First-principles data

compound  symmetry  observed  functional  remark  result
Sm2MnTiO6  P21/c  -  Boltzmann equation in r2SCAN+U  without scattering by spins  r2SCAN+U Boltzmann-transport phonon thermal conductivity anisotropy factor (highest/lowest direction) at T = 300 K 1.12; lattice thermal conductivity along the least conductive direction at 300 K (BTE, r2SCAN+U) 3.63 W/m-K; average lattice thermal conductivity at 300 K (r2SCAN+U) 3.82 W/m-K
Mn5Fe4O12  P-1  -  Boltzmann equation in r2SCAN+U  without scattering by spins  r2SCAN+U Boltzmann-transport phonon thermal conductivity anisotropy factor (highest/lowest direction) at T = 300 K 1.20; lattice thermal conductivity along the least conductive direction at 300 K (BTE, r2SCAN+U) 10.78 W/m-K; average lattice thermal conductivity at 300 K (r2SCAN+U) 11.93 W/m-K
tetragonal Cr$_2$FeO$_4$  -  Cr2FeO4 (chromite, Fd-3m): thermal conductivity = 2.52 W/(m K) (polycrystal, 298 K)  Boltzmann equation in r2SCAN+U  without scattering by spins  r2SCAN+U Boltzmann-transport phonon thermal conductivity anisotropy factor (highest/lowest direction) at T = 300 K 1.04; lattice thermal conductivity along the least conductive direction at 300 K (BTE, r2SCAN+U) 18.72 W/m-K; average lattice thermal conductivity at 300 K (r2SCAN+U) 19.2 W/m-K
Mo$_2$O$_3$  R$\bar{3}$c  -  Boltzmann equation in r2SCAN+U  without scattering by spins  r2SCAN+U Boltzmann-transport phonon thermal conductivity anisotropy factor (highest/lowest direction) at T = 300 K 1.66; lattice thermal conductivity along the least conductive direction at 300 K (BTE, r2SCAN+U) 23.68 W/m-K; average lattice thermal conductivity at 300 K (r2SCAN+U) 28.9 W/m-K
MnGa2O4  Fd-3m  -  Boltzmann equation in r2SCAN+U  without scattering by spins  r2SCAN+U Boltzmann-transport phonon thermal conductivity anisotropy factor (highest/lowest direction) at T = 300 K 1.00; lattice thermal conductivity along the least conductive direction at 300 K (BTE, r2SCAN+U) 16.05 W/m-K; average lattice thermal conductivity at 300 K (r2SCAN+U) 16.0 W/m-K
β-C$_2$NiO$_4$  -  -  Boltzmann equation in r2SCAN+U  without scattering by spins  r2SCAN+U Boltzmann-transport phonon thermal conductivity anisotropy factor (highest/lowest direction) at T = 300 K 2.59; lattice thermal conductivity along the least conductive direction at 300 K (BTE, r2SCAN+U) 5.07 W/m-K; average lattice thermal conductivity at 300 K (r2SCAN+U) 8.10 W/m-K
MnInTeO6  Pc  -  Boltzmann equation in r2SCAN+U  without scattering by spins  r2SCAN+U Boltzmann-transport phonon thermal conductivity anisotropy factor (highest/lowest direction) at T = 300 K 1.41; lattice thermal conductivity along the least conductive direction at 300 K (BTE, r2SCAN+U) 6.36 W/m-K; orientation-averaged phonon thermal conductivity at T = 300 K from r²SCAN+U Boltzmann transport calculations 7.27 W/m-K
CoF$_6$Mg  R$\bar{3}$  -  Boltzmann equation in r2SCAN+U  without scattering by spins  r2SCAN+U Boltzmann-transport phonon thermal conductivity anisotropy factor (highest/lowest direction) at T = 300 K 1.38; lattice thermal conductivity along the least conductive direction at 300 K (BTE, r2SCAN+U) 7.78 W/m-K; average lattice thermal conductivity at 300 K (r2SCAN+U) 8.76 W/m-K
Co$_2$O$_8$Te$_3$  C2/c  -  Boltzmann equation in r2SCAN+U  without scattering by spins  r2SCAN+U Boltzmann-transport phonon thermal conductivity anisotropy factor (highest/lowest direction) at T = 300 K 1.28; r2SCAN+U phonon thermal conductivity at 300 K in the direction of poorest heat conduction 2.37 W/m-K; orientation-averaged phonon thermal conductivity at T = 300 K from r²SCAN+U Boltzmann transport calculations 2.62 W/m-K
EuCu3O4  Pm-3n  -  Boltzmann equation in r2SCAN+U  without scattering by electrons or spins; metallic, and in good metals electrons carry most of the heat; the lattice part leaves out scattering by electrons, so may be too high  r2SCAN+U Boltzmann-transport phonon thermal conductivity anisotropy factor (highest/lowest direction) at T = 300 K 1.00; lattice thermal conductivity along the least conductive direction at 300 K (BTE, r2SCAN+U) 5.33 W/m-K; orientation-averaged phonon thermal conductivity at T = 300 K from r²SCAN+U Boltzmann transport calculations 5.33 W/m-K
delafossite CuFeO$_2$  R$\bar{3}$m  thermal conductivity = 8.6 W/(m K) (301 K)  Boltzmann equation in r2SCAN+U  without scattering by spins  r2SCAN+U Boltzmann-transport phonon thermal conductivity anisotropy factor (highest/lowest direction) at T = 300 K 1.92; lattice thermal conductivity along the least conductive direction at 300 K (BTE, r2SCAN+U) 16.97 W/m-K; orientation-averaged phonon thermal conductivity at T = 300 K from r²SCAN+U Boltzmann transport calculations 22.19 W/m-K; average κ$_{lat}$ (r2SCAN+U, 300 K, grain size 50 nm) 9.6 W/m-K
Ni$_6$O$_7$  P$\bar{1}$  -  Boltzmann equation in r2SCAN+U  without scattering by spins  r2SCAN+U Boltzmann-transport phonon thermal conductivity anisotropy factor (highest/lowest direction) at T = 300 K 1.26; lattice thermal conductivity along the least conductive direction at 300 K (BTE, r2SCAN+U) 8.30 W/m-K; orientation-averaged phonon thermal conductivity at T = 300 K from r²SCAN+U Boltzmann transport calculations 9.70 W/m-K